How well do first-principles methods describe ZnGa2O4 spinel?

Highest zone-center phonon (calculated without LO-TO splitting). Calculations give 714.5 cm⁻¹ with r2SCAN+D3(BJ)-ATM, 659.2 cm⁻¹ with PET-OMat-S (machine-learned potential), 715.8 cm⁻¹ with HSE06, 718 cm⁻¹ with PBE0, 660 cm⁻¹ with PBE, 654 cm⁻¹ with BEEF-vdW, 709 cm⁻¹ with r2SCAN, 679 cm⁻¹ with AM05, 732 cm⁻¹ with HSEsol, 681 cm⁻¹ with revPBE+D3, 677 cm⁻¹ with PBE+D3, 682.5 cm⁻¹ with PBEsol, 706 cm⁻¹ with LDA and 717 cm⁻¹ with r2SCAN+D4. Experiment gives 714 cm⁻¹ (Raman).

Static dielectric constant. Calculations give 11.3 with revPBE+D3, 10.2 with r2SCANh, 11.06 with PBEsol, 10.3 with r2SCAN+D3, 11.4 with PBE+D3, 10.6 with LDA, 12.6 with RPBE, 10 with HSE06+D3, 10.5 with r2SCAN, 10.5 with PBE0, 11.1 with B3LYP, 12 with PBE, 10.5 with HSE06 and 10.4 with r2SCAN+D3(BJ)-ATM. Measurements give 10.5 (microwave Hakki-Coleman resonator) and 9.8 (spinel, at 9 GHz, depends on ceramic density).

Lattice thermal conductivity at 300 K. Calculations give 23.68 W/(m K) with Boltzmann equation in r2SCAN, 25.39 W/(m K) with r2SCAN, 18.19 W/(m K) with PET-OMat-S (machine-learned potential), 22.68 W/(m K) with PBEsol, 23.33 W/(m K) with Boltzmann equation in the hybrid HSE06, by the Boltzmann equation in HSE06, 20.84 W/(m K) with Boltzmann equation in PET-MAD, on a structure that the potential relaxed and DFT didn't, by the Boltzmann equation in a learned potential, 21.15 W/(m K) with PET-MAD-S 1.6 (machine-learned potential), 20.61 W/(m K) with PET-OMAD-S (machine-learned potential) and 23.32 W/(m K) with Boltzmann equation in the hybrid HSE06. Measurements give 22.13 W/(m K) (thermal conductivity, spinel, single crystal, 298 K), 19.46 W/(m K) (thermal conductivity, polycrystal, 295 K), 22.1 W/(m K) (thermal conductivity, spinel, single crystal, 298 K) and 22.9 W/(m K) (thermal conductivity, single crystal, 295 K, 2-omega method).

Bulk modulus. Calculations give 156 GPa with BLYP, 205 GPa with r2SCANh, 193 GPa with RPA, on the r2SCAN structure, 202 GPa with SCAN, 176 GPa with optB88-vdW, 192 GPa with LAK, 197 GPa with r2SCAN, 187 GPa with PBEsol, 195.6 GPa with AFQMC on the volume (with the RPA's size correction), 184 GPa with revTPSS, 196 GPa with HSE06, 161 GPa with BEEF-vdW, 169 GPa with PBE and 180 GPa with PBEsol, Reuss's bound at 300 K, on the crystal relaxed again in that. Measurements give 233 GPa (spinel).

Density. Calculations give 6.23 g/cm³ with r2SCAN+rVV10, 6.18 g/cm³ with r2SCAN, 5.89 g/cm³ with PBE, 6.23 g/cm³ with r2SCAN+U+rVV10, 6.13 g/cm³ with PBEsol, 6.31 g/cm³ with r2SCAN0, 6.321 g/cm³ with LDA, 6.33 g/cm³ with HSEsol, 6.18 g/cm³ with r2SCAN+U, 6.17 g/cm³ with HSE06 and 6.24 g/cm³ with r2SCANh. Measurements give 6.1544 g/cm³ and 6.17 g/cm³ (spinel, single crystal).

Electronic dielectric constant. Calculations give 4.3 with BLYP, 4.31 with revPBE, 3.835 with r2SCAN+D3(BJ)-ATM, 4.196 with PBEsol, 3.65 with HSE06, 3.47 with r2SCAN0, 4.2 with revPBE+D3, 3.67 with r2SCANh, 3.64 with PBE0, 3.53 with r2SCAN with independent particles and HSE06's gap, on the r2SCAN structure, 4.15 with LDA, 3.845 with r2SCAN, 4.29 with PBE and 4.24 with PBE+D3. Experiment gives 3.78 (single crystal, infrared ellipsometry).

Young's modulus. Calculations give 232 GPa with HSE06, 207 GPa with rev-vdW-DF2, 168.9 GPa with SevenNet-0 (machine-learned potential), 230 GPa with r2SCAN+D4, 241 GPa with HSEsol, 202 GPa with PBE, 228 GPa with r2SCAN, 232 GPa with LDA, 214 GPa with AM05, 214.6 GPa with PBEsol, 209 GPa with vdW-DF3-opt2, 188 GPa with vdW-DF2, 226 GPa with B3LYP and 232 GPa with PBE0. Experiment gives 227 GPa (polycrystal).

Lattice constant a. Calculations give 8.354 Å with AM05, 8.304 Å with r2SCAN+D4, 8.337 Å with r2SCAN, 8.366 Å with vdW-DF-cx, 8.485 Å with BEEF-vdW, 8.247 Å with LDA, 8.345 Å with HSE06, 8.334 Å with PBE0, 8.455 Å with PBE, 8.391 Å with revTPSS, 8.532 Å with BLYP, 8.506 Å with revPBE, 8.352 Å with PBEsol and 8.399 Å with revPBE+D3. Measurements give 8.338 Å (Rietveld refinement of powder diffraction).